Calculated properties

| formula | symmetry | case | method | remark | result | observed |
|---|---|---|---|---|---|---|
| BN | F-43m, no. 216 | under +3% shear between [110] and [001] | r2SCAN | without LO-TO splitting | highest phonon wavenumber at q = 0 (without LO–TO splitting) 1084 cm-1 | unstrained BN (zinc blende, F-43m): highest zone-centre phonon = 1055 cm⁻¹ (UV Raman) |
| HfSn2PtS8 | C2/m, no. 12 | +1.5% biaxial strain parallel to (100) | DD-r²SCANH+SOC | - | calculated smallest direct gap 1.958 eV | - |